With r²SCAN+U, we obtain for tetragonal Sr2CoMnO6 [#139] a density of 5.61 g/cm³ and a states at Fermi level of 0.44 per eV per atom.

Calculations on cubic Mn2AlN4 [#227] with DFT (r2SCAN) yield a volume of 10 Å³/atom.

Calculations on HS3Cl3F2 [P1] (no spin) with r²SCAN+D4 yield an energy of formation of -0.6 eV/atom.

With hybrid DFT (HSE06), we obtain for Cs5I4Br [R-3m] a calculated least direct gap of 5.11 eV.

Calculations on defect chalcopyrite HgGa2Te4 with r²SCAN+rVV10 yield a density of 6.34 g/cm³, an energy above competing phases of -20 meV/atom and a cohesive energy of 2.75 eV/atom. As measured, HgGa2Te4 (I-4) has a density of 6.42 g/cm³ (direct experimental density, not x-ray).

Calculations on Rb3LiS2 [P21/m] with DFT (r2SCAN) yield a density of 2.95 g/cm³ and a cohesive energy of 2.88 eV/atom.

With DFT (r2SCAN), we obtain for hexagonal NaCa2Pd3As3 [#187] a shear modulus of 27 GPa and a Young's modulus of 70 GPa.

With r²SCAN+rVV10, we obtain for tetragonal BaAgF4 [#140] an energy of formation of -2.8 eV/atom.

With DD-RSH-CAM with spin-orbit coupling, we obtain for cubic Li3LuO3 [#221] a calculated band gap of 5.1 eV.

Calculations on tetragonal KMnO2 [#122] with DFT (r2SCAN) yield a calculated least direct gap of 0.87 eV.

Calculations on BiO2 [C2/c] with r²SCAN+D4 yield a volume of 14 Å³/atom. When BiO2 (C2/c) is measured, the volume is 13.98 Å³/atom (diffraction).

With DFT (r2SCAN), we obtain for Mn2Pt5Zn [P4mm] an energy above competing phases of 63 meV/atom and a states at Fermi level of 0.32 per eV per atom.

With DFT (r2SCAN), we obtain for cubic Nd4Zn3Al [#229] a bulk modulus of 56 GPa.

With r²SCAN+rVV10, we obtain for Rb2TeI6 [Fm-3m] a density of 4.54 g/cm³ and a cohesive energy of 2.31 eV/atom.

Calculations on Na3CrS4 [I-43m] with hybrid DFT (HSE06) yield a calculated least direct gap of 0.44 eV.

With diffusion Monte Carlo on cohesion (with LDA's fixed nodes, against r²SCAN+rVV10), we obtain for zinc-blende BeSe a correction by diffusion Monte Carlo to the cohesive energy of -0.29 eV per atom.

Calculations on rhombohedral AcAlF6 [#166] with hybrid DFT (HSE06) yield an energy of formation of -4.1 eV/atom.

Calculations on tetragonal VReTcP [#82] with DFT (r2SCAN) yield a volume of 13 Å³/atom.

With DD-r²SCANH with spin-orbit coupling, we obtain for tetragonal Sr3SiO3 [#121] a calculated band gap of 2.5 eV.

Calculations on Cr2PuO7 [Cmc21] with DFT (r2SCAN) yield an energy of formation of -2.3 eV/atom.

Calculations on monoclinic LiCuFeS2 [#11] with DFT (r2SCAN) yield a calculated band gap of 0.3 eV.

Calculations on triclinic LuBiWO6 [#2] with hybrid DFT (HSE06) yield an energy of formation of -2.3 eV/atom.

With DFT-PBEsol, we obtain for cubic Lu4Bi3 [#220] a volume of 27 Å³/atom.

Calculations on PbPtBr6 [P42/m] with r²SCAN+rVV10 yield a density of 6.08 g/cm³, an energy above competing phases of -35 meV/atom and a cohesive energy of 2.89 eV/atom.